Calculated properties

crystal  space group  system  method  remark  result  experiment
A15 Cr₃Rh  -  biaxial ε_∥ = -0.5%, (001) plane  HISS  -  volume 11.8 Å³/atom  -
Co₃Cu₃Sn₂  Amm2  -  PET-OMat-S (machine-learned potential)  -  shear modulus (Hill average) 53.02 GPa; Young's modulus (Hill average) 140.2 GPa; Poisson's ratio (Hill average) 0.322; longitudinal speed of sound in a polycrystal 4.668 km/s; transverse speed of sound in a polycrystal 2.392 km/s; elastic Debye temperature 334.6 K  -
Y₂PdCu₃Ga₄  P4̄m2  -  HSE12s  -  calculated band gap 0.00 eV  -
LiCd2GaS4  I-4  -  PBEsol  -  volume 22.1 Å³/atom  -
KRuO₃  P2₁/m  -  TASK  -  density of states within about 0.2 eV of the Fermi level 0.361 states/eV per atom; spin polarisation near the Fermi level 99.92 %; largest spin moment on one atom 0.631 μB  -
BaYCu₂Ga₂  P3̄m1  +2.4% strain along [11̄00], no Poisson relaxation  PBEsol  -  calculated band gap 0.00 eV  -
C8H14O4  P1  +1% biaxial strain in the (010) plane, other dimensions held  MACE-MPA-0+D3(BJ) (machine-learned potential)  doubtful: it relaxed to a cell whose proportions differ from the given one's by over 8%  energy relative to the unstrained cell 0.216 meV/atom; mean in-plane stress, positive in tension 0.378 GPa  -
LiSmPd₂P₂  P3̄m1  -  PET-OMat-S (machine-learned potential)  -  bulk modulus 110 GPa  -
Ba₂ZnSn  Imm2  -  HSE06  doubtful  density of states within about 0.2 eV of the Fermi level 0.684 states/eV per atom  -
Sn₂CrTe₂F₂  P4̄m2  biaxial ε_∥ = +4.5%, (001) plane  HSE06  not the ground state  net magnetic moment 0.00 μB/atom  -
PtPd₂Au  P4/mmm  -  PBEsol+DMFT  -  largest lasting moment of a d shell in the paramagnet 0.083 μB; largest instantaneous moment of a d shell 0.720 μB; mass enhancement of the quasiparticles 1.076  -
KLaSn₂O₆  P4/mmm  -  HSE06@PBE  -  calculated band gap 3.16 eV  -
87R-carborundum  R3m  biaxial ε_∥ = +1.2%, (112̄0) plane  r2SCAN  -  volume 10.5 Å³/atom  unstrained SiC (R3m): volume 10.36 Å³/atom (diffraction)
In4Al3As4P3  R3m  at 3 GPa  HSE06  -  calculated band gap 1.44 eV  -
Cs₂ScAgCl₆  Fm3̄m  -  r2SCAN  doubtful  mean electron effective mass 6.64 m_e  -
CsScMnI6  P312  +1.5% biaxial strain in the (0001) plane  B1WC  -  calculated band gap 3.09 eV  -